First-principles data

compound & symmetry & system & measured & theory & remark & result \\
\hline
C4H7BrINTe2 & Cc & at a pressure of 6 GPa & - & MS-B86bl & - & mh* (harmonic average over directions) 1.796 m₀ \\
FeRhAl2 & P4/mmm & - & - & LDA & - & electronic density of states near the Fermi level (within about 0.2 eV) 0.685 states/eV per atom; average vF 3.179 10⁵ m/s; degree of spin polarisation around EF -46.79 %; maximum atom-resolved spin moment 0.393 μB \\
SnCdSSe & P2/m & (001)-plane biaxial strain: -2.4% & - & mBJ & - & photon energy at which the absorption coefficient reaches 10 μm⁻¹ 1.747 eV; reflectance (589 nm) 45.40 %; 589 nm refractive index 4.514; 193 nm refractive index 1.172; k at 193 nm 1.927 \\
NaCd2InS4 & Cm & - & - & LDA & - & conduction-band effective mass 0.16 m₀ \\
Cr4VN3 & P63/mmc & - & - & PBEsol & - & heat of formation -0.37 eV per atom \\
SrPbW2O8 & I-4 & - & - & GW (G0W0 from r²SCAN) & - & calculated energy gap 5.73 eV \\
Zn2Ge2PAs3 & P1 & +1% uniaxial strain along [100] & - & PBEsol & - & average volume per atom 21.9 Å3/atom \\
Fe4Pd4Pt5 & I4/m & - & - & vdW-DF & - & electronic density of states near the Fermi level (within about 0.4 eV) 0.848 states/eV per atom; degree of spin polarisation around EF -38.63 %; maximum atom-resolved spin moment 3.052 μB \\
Ni2AuTe6 & P-31m & - & - & PBEsol & without LO-TO splitting & highest optical phonon frequency at Γ 216 1/cm \\
Ni2Cu7Sn3 & P3m1 & - & - & vdW-DF-cx & - & electronic density of states near the Fermi level (within about 0.4 eV) 0.315 states/eV per atom \\
ordered Hf0.75Zr0.25S2 & R-3m & cell parameters taken from Hf3VS8 & - & r²SCAN+SOC & - & calculated Eg^dir 0.727 eV \\
Al2NbB4 & Immm & - & - & PET-MAD-S 1.6 (machine-learned potential) & - & average volume per atom 9.3 Å3/atom \\
Cu2InGa4 & C2/m & under biaxial strain of +3% in the (100) plane, other dimensions fixed & - & PET-OMAD-S (machine-learned potential) & - & energy relative to the unstrained structure 12.67 meV/atom; ⟨σ∥⟩ (tension positive) 3.688 GPa \\
C14H8S6 & P21/c & - & volume = 13.42 Å³/atom (298 K, diffraction) & r²SCAN+D3(BJ) & - & average volume per atom 12.8 Å3/atom \\
Co2NiSi2 & R3m & - & - & PBEsol+DMFT & - & largest paramagnetic-state d-shell local moment at long times 0.133 μB; instantaneous d-shell moment (maximum over sites) 1.355 μB; ratio of the quasiparticle effective mass to the band mass 1.356 \\
Fe3PbTe2 & P63/mmc & - & - & r²SCAN+rVV10 & without LO-TO splitting & highest optical phonon frequency at Γ 243 1/cm \\
CuAgIrBr6 & R3 & +2.4% biaxial strain in the (0001) plane, other dimensions held & - & rVV10 & doubtful: the smearing may have much effect on the result & total magnetic moment per atom 0.10 μB/atom \\
NiAg5 & Cmmm & - & - & PET-OMat-S (machine-learned potential) & - & heat of formation 0.11 eV per atom \\
VSn2O6 & P42/mnm & - & - & r2SCAN & not the ground state & conduction-band effective mass 2.32 m₀ \\
NiCo6Ag & P4/mmm & at a pressure of 9 GPa & - & r²SCAN+rVV10 & - & electronic density of states near the Fermi level (within about 0.2 eV) 0.739 states/eV per atom; degree of spin polarisation around EF -66.13 %; maximum atom-resolved spin moment 1.986 μB \\
CaCuO2 & P4/mmm & - & - & LDA & - & heat of formation -2.26 eV per atom \\
CrCo2Ge & P4/mmm & - & - & PBEsol & - & average volume per atom 11.4 Å3/atom \\
BiVF6 & Fm-3m & - & - & v2-sregTM & - & total magnetic moment per atom 0.25 μB/atom \\
SrCu3Al2 & P6/mmm & - & - & HSE06 & - & electronic density of states near the Fermi level (within about 0.2 eV) 0.387 states/eV per atom \\
ordered Mg0.8Zn0.2Se0.4Te0.6 & Cm & - & - & PET-MAD-S 1.6 (machine-learned potential) & - & lowest zone-centre optic mode frequency (negative when imaginary) 41.02 1/cm \\
ordered Sc0.4In0.2Ga0.4N & P-1 & - & - & N12 & - & average volume per atom 10.7 Å3/atom \\
CsAs4N3O6 & P6/mmm & - & - & r²SCAN+rVV10 & - & photon energy at which the absorption coefficient reaches 10 μm⁻¹ 4.176 eV; reflectance (589 nm) 11.28 %; 589 nm refractive index 2.011; k at 589 nm 0.000; 193 nm refractive index 2.184; k at 193 nm 0.796 \\
Mg2BeCo5B2 & P4/mbm & - & - & PBE & - & unit-cell parameter a 8.610 Å; cell parameter along the c axis 2.731 Å \\
Sr4Ag6AlGa & Fmm2 & - & - & PET-OMAD-S (machine-learned potential) & without LO-TO splitting & highest optical phonon frequency at Γ 264 1/cm \\
SnS3 & P21/m & at a pressure of 1.5 GPa & - & GW (G0W0 from HSE06) & - & calculated energy gap 0.79 eV \\
C10H7Cl2NO3S & P-1 & - & - & r²SCAN+D3(BJ) & doubtful & mh* (harmonic average over directions) 4.664 m₀ \\
Hf2C & P-3m1 & - & - & AM05 & - & elastic stiffness c13 66.69 GPa; elastic stiffness c33 283.2 GPa; elastic stiffness c44 33.07 GPa; Poisson's ratio (Hill) 0.297; longitudinal sound speed in the polycrystalline material 4.354 km s⁻¹; isotropic aggregate VS 2.341 km s⁻¹ \\